trigonal AlGa$_{5}$N$_{6}$ [P3m1] (-2.4% biaxial strain in the (0001) plane) was studied in PBEsol, where its theoretical smallest direct gap equals 2.196 eV.
Within GW (G₀W₀@PBEsol), tetragonal VGaO$_{4}$ [P$\bar{4}$2$_{1}$m] is found to have a theoretical smallest direct gap of 2.154 eV.
cubic MgLiF$_{3}$ [Pm$\bar{3}$m] was studied in HSE06@PBE, where its theoretical band gap equals 5.63 eV.
tetragonal Cr$_{4}$EuKAs$_{4}$ [P4/mmm] was studied in PBE+U, where its formation energy equals -0.34 eV/atom.
tetragonal NbRuSr$_{2}$O$_{6}$ [P4/mmm] was studied in r2SCAN (remark: doubtful), where its spin polarisation near the Fermi level equals -77.10 %.
half-Heusler RuVSb [F$\bar{4}$3m] was studied in GW (G₀W₀@PBE), where its theoretical smallest direct gap equals 1.402 eV.
tetragonal BiTiLa$_{2}$O$_{6}$ [P4/mmm] was studied in WC, where its volume equals 14.7 Å³/atom.
orthorhombic Ni$_{2}$PdMn [Pmmm] was studied in LDA, where its theoretical band gap equals 0.00 eV.
An ultrathin sheet of TaSe$_{2}$ was studied in PBEsol, where its lattice constant a equals 3.438 Å, its mean distance to the nearest neighbour equals 2.585 Å and its height between the outermost atoms equals 3.311 Å.
Within LDA, monoclinic Nb$_{2}$Ta$_{2}$AsP$_{3}$ [C2] (+2% uniaxial strain along [100], other dimensions held) (remark: doubtful) is found to have a density of states within about 0.2 eV of the Fermi level of 0.107 states/eV per atom.
Within PBE, Li2SrHfGe2 [P-62m] (-1.2% uniaxial strain along [11-20]) is found to have a volume of 20.4 Å³/atom.
Within PBE+D3, a sheet of BiTeCl (-1.6% uniaxial strain along a shortest lattice vector) (remark: without LO-TO splitting) is found to have a highest zone-center phonon of 192 cm-1.
orthorhombic HfNa$_{3}$F$_{8}$ [Cmcm] (-3% biaxial strain in the (010) plane) was studied in PBE, where its volume equals 15.3 Å³/atom.
Within HSE06, trigonal WTeMoO$_{9}$ [P$\bar{3}$m1] (P-3m1 order with 100% unlike pairs) (remark: doubtful: it includes the strain energy of another functional's geometry) is found to have an energy relative to the P3m1 order of -0.006 meV/atom.
Within PBE, hexagonal AuNaTe [P6$_{3}$/mmc] (+1% uniaxial strain along [0001]) is found to have a theoretical band gap of 0.00 eV.
monoclinic MoWO$_{6}$ [P2$_{1}$] was studied in SCAN, where its theoretical smallest direct gap equals 1.678 eV.
triclinic In$_{10}$SbP$_{3}$As$_{6}$ [P1] (+3% shear strain between [001] and [100]) was studied in SevenNet-l3i5 (machine-learned potential), where its energy relative to the unstrained cell equals 2.309 meV/atom and its shear stress equals 0.845 GPa.
Within PBEsol, simple cubic Sb is found to have a lattice constant a of 3.068 Å, a density of 7.003 g/cm³, a mean distance to the nearest neighbour of 3.068 Å and a shortest distance from Sb to another atom of 3.068 Å. When it is measured, a = 3.16 Å (diffraction). When Sb (rhombic) is measured, the density is 6.62 g/cm³.
Within PBEsol, Au3CdSn [P3m1] (+1.2% shear strain between [11-20] and [0001]) is found to have a mean distance to the nearest neighbour of 2.771 Å and a longest distance from Sn to its first shell of neighbours of 3.323 Å.
rhombohedral ZnSiN$_{2}$ [R3m] (+1.6% biaxial strain in the (0001) plane) was studied in PBE, where its strain normal to the (0001) plane equals -0.757 %.
Within rev-vdW-DF2, monoclinic Ge4SSeTe2 [Pm] (remark: doubtful) is found to have a lattice constant a of 4.503 Å and a lattice constant c of 11.29 Å.
Within LDA, TaNb3Co8 [P-4m2] (-2% biaxial strain in the (001) plane) is found to have a theoretical band gap of 0.00 eV.
monoclinic PtHfS$_{4}$ [P2/m] (-2.4% biaxial strain in the (100) plane) was studied in rev-vdW-DF2, where its longest distance from Pt to its first shell of neighbours equals 2.446 Å and its strain normal to the (100) plane equals 2.115 %.
Within r2SCAN, orthorhombic GePb$_{3}$C$_{3}$Sn [Pmm2] (-1.5% uniaxial strain along [100]) is found to have a density of states within about 0.2 eV of the Fermi level of 0.169 states/eV per atom and a uniaxial stress, positive in tension of -1.709 GPa.
Within PBEsol, rhombohedral ScGaO$_{3}$ [R3c] is found to have a volume of 10.6 Å³/atom.
Within PBE, La3Si2F [P-4m2] is found to have a theoretical band gap of 0.00 eV.
B2 CoSi (+3.6% biaxial strain in the (111) plane) was studied in PBEsol, where its magnetic moment equals 0.26 μB/atom.
Within GW (G₀W₀@PBE), cubic TiCaO$_{3}$ [Pm$\bar{3}$m] is found to have a theoretical band gap of 3.40 eV. In experiments on TiCaO3 (perovskite, Pnma), the band gap is 3.5 eV (approximate).
orthorhombic Ti$_{3}$NbO$_{8}$ [C222] was studied in LDA (remark: doubtful), where its density of states within about 0.4 eV of the Fermi level equals 0.358 states/eV per atom.
orthorhombic TaVCSn [Pmm2] (at 10 GPa) was studied in PBE, where its lattice constant a equals 2.926 Å, its lattice constant b equals 3.002 Å, its lattice constant c equals 7.400 Å, its density equals 9.265 g/cm³, its mean distance to the nearest neighbour equals 2.150 Å and its mean distance from the V site to its 2 nearest neighbours equals 1.876 Å.
Within SevenNet-l3i5 (machine-learned potential), monoclinic Ti$_{2}$HfSiO$_{8}$ [P2/m] is found to have a shear modulus (Hill average) of 106.3 GPa and a Young's modulus (Hill average) of 275.4 GPa.
Within PBE+U, trigonal CoMnLi$_{14}$O$_{9}$ [P3] is found to have a lattice constant a of 5.831 Å and a lattice constant c of 8.056 Å.